* InGa4P4As in Cm, No. 8, (010) surface, 7.9 Å thin film: HSE06 hybrid DFT theoretical minimum direct band gap 2.121 eV
* Si in C2/m, (100) surface, 12.0 Å film, hydrogen-capped: DFT-LDA theoretical minimum direct band gap 0.944 eV [expt.: bulk Si (phase not stated): smallest direct gap 3.4 eV (4 K)]
* NiO2 in P63mc, No. 186, sheet, 2L: HSEsol theoretical minimum direct band gap 2.902 eV
* orthorhombic perovskite CaZrO3: HSE03 theoretical minimum direct band gap 5.422 eV
* MgZn4Se4Te in Cm, (010) surface, 4.1 Å film: HISS theoretical minimum direct band gap 3.840 eV
* BaMgF4 in Cmcm, No. 63, (010) surface, 14.4 Å thin film: DFT-LDA theoretical minimum direct band gap 6.458 eV [expt.: bulk BaMgF4 (Cmc21): optical gap 9.5 eV (absorption onset from transmission and excitation spectra)]
* Ge5S2Se2Te in Cm, No. 8, (010) surface, 7.8 Å thin film: r2SCAN meta-GGA theoretical minimum direct band gap 1.034 eV
* MgLa2ZrO6 in P21/c, (010) surface, 5.8 Å film: HISS+SOC theoretical minimum direct band gap 5.140 eV
* LaHBr2 in P63/mmc, No. 194, sheet, 2L: rev-vdW-DF2 theoretical minimum direct band gap 3.777 eV
* ordered Rb0.5K0.5Au in Amm2, No. 38, (010) surface, 4.7 Å thin film: HSE06 hybrid DFT theoretical minimum direct band gap 0.420 eV
* Nb2Mo2O11 in R-3m, No. 166, sheet, 1L: MS2 theoretical minimum direct band gap 2.618 eV
* NaBeP in P-6m2, No. 187, (11-20) surface, 14.6 Å thin film: HSE12s theoretical minimum direct band gap 1.777 eV
* SrGaAlSe4 in P4/nbm, (101) surface, 4.8 Å film: HSE12 theoretical minimum direct band gap 3.840 eV
* NaPSe3 in P-1, No. 2: r2SCAN meta-GGA theoretical minimum direct band gap 1.600 eV
* Ta3TeI7 in P63mc, No. 186, sheet, 2L: HISS+SOC theoretical minimum direct band gap 0.824 eV, directionally averaged hole effective mass (harmonic mean) 1.238 m0
* Bi4Sb2Se4Te5 in Cm, No. 8, sheet, 2L: HSE06+D3 theoretical minimum direct band gap 0.915 eV
* HfTe5 in Cm, sheet, 2 layers: HSE06+D3 theoretical minimum direct band gap 0.877 eV [expt.: bulk HfTe5 (Cmcm): band gap 0.01 eV (single crystal, 15 K, ARPES)]
* Hg2ZnTe3 in P3m1, No. 156, (11-20) surface, 6.7 Å thin film: DFT-LDA theoretical minimum direct band gap 0.931 eV
* LaPbSbO6 in P312, No. 149, (11-20) surface, 10.9 Å thin film: WC theoretical minimum direct band gap 1.811 eV
* Pb2Bi2S5 in P-3m1, No. 164, sheet, 2L: HSE12 theoretical minimum direct band gap 1.483 eV
* CsSrSbBr6 in P312, No. 149: HSE06 hybrid DFT theoretical minimum direct band gap 3.941 eV
* BaIn2Te4 in I422, (100) surface, 8.5 Å film: HSE06 hybrid DFT theoretical minimum direct band gap 2.308 eV
* RbBaBr3 in Pmmn, No. 59: PBEsol+D3(BJ) theoretical minimum direct band gap 4.274 eV
* AuGaSe2 in I-42m, No. 121, (101) surface, 5.1 Å thin film: HISS theoretical minimum direct band gap 3.046 eV
* AgZn2GaS4, (100) film, about 11 Å thick ({110} on the underlying tetragonal axes), with Te for the outermost S: HISS+SOC theoretical minimum direct band gap 2.273 eV
* orthorhombic BaCu2Se2, (001) surface, 16.0 Å thin film: HSE06 hybrid DFT theoretical minimum direct band gap 1.607 eV [expt.: BaCu2Se2 (Pnma): optical gap 1.8 eV (roughly, at room temperature, by optical transmission and diffuse reflectance, on a polycrystal)]
* RbNaSe in P4/nmm, (100) surface, 4.8 Å film: HSE06 hybrid DFT theoretical minimum direct band gap 2.157 eV
* Bi2S2Se in Immm, No. 71, (010) surface, 5.5 Å thin film: N12-SX theoretical minimum direct band gap 2.033 eV
* Ga5NP4 in Imm2, (100) surface, 7.4 Å film: r2SCAN meta-GGA theoretical minimum direct band gap 1.912 eV
* KTlS in P21/m, No. 11: r2SCAN meta-GGA theoretical minimum direct band gap 2.120 eV
* Na3Ba3AsSb2 in P-62m, No. 189, (10-10) surface, 14.4 Å thin film: HSE06 hybrid DFT theoretical minimum direct band gap 1.006 eV
* antifluorite Mg2C, (111) surface, 18.8 Å thin film: GW (G₀W₀@r²SCAN) theoretical minimum direct band gap 1.750 eV